Simulation summary

According to r2SCAN meta-GGA, ZnAl4As4Te (#36) has a total magnetic moment per atom of 0.00 μB/atom.
At the HSE06 hybrid DFT level, Ba4Nb6O19 (#197) shows a total magnetic moment per atom of 0.00 μB/atom.
At the r2SCAN meta-GGA level, Re2GaAlSi2 (#51) shows a total magnetic moment per atom of 0.00 μB/atom.
At the r²SCAN+rVV10 level, BaCu2SiTe2Se2 (#152) shows a total magnetic moment per atom of 0.00 μB/atom.
At the r²SCAN+rVV10 level, Ag4Bi4O4S5 (#139) shows a total magnetic moment per atom of 0.00 μB/atom.
According to r2SCAN meta-GGA, Zr3Mn2Ge3 (#63) has a total magnetic moment per atom of 0.00 μB/atom.
According to r2SCAN meta-GGA, Na2PtCuSn2 (#11) has a total magnetic moment per atom of 0.00 μB/atom.
According to r²SCAN+rVV10, CsRh4Ge3 (#129) has a total magnetic moment per atom of 0.00 μB/atom.
At the r2SCAN meta-GGA level, CaRe2O8 (calcium perrhenate) (#164) shows a total magnetic moment per atom of 0.00 μB/atom.
According to r2SCAN meta-GGA, CrW2O6 (#136) has a total magnetic moment per atom of 0.00 μB/atom.
According to r2SCAN meta-GGA, NiPtSi3 (#164) has a total magnetic moment per atom of 0.00 μB/atom.
According to r²SCAN+rVV10, Ir2As (#225) has a total magnetic moment per atom of 0.00 μB/atom.
According to r2SCAN meta-GGA, Ba2InNb3O10 (#38) has a total magnetic moment per atom of 0.00 μB/atom.
According to r2SCAN meta-GGA, YIn(CN2)2 (#60) has a total magnetic moment per atom of 0.00 μB/atom.
At the r2SCAN meta-GGA level, Ni3Pd (P4/nmm) shows a total magnetic moment per atom of 0.62 μB/atom. When Ni0.75Pd0.25 (alloy, Fm-3m) is measured, the saturation moment per atom is 0.59 μB.
According to r2SCAN meta-GGA, Ni2Pd6CuAu3Al6 (#8) has a total magnetic moment per atom of 0.00 μB/atom.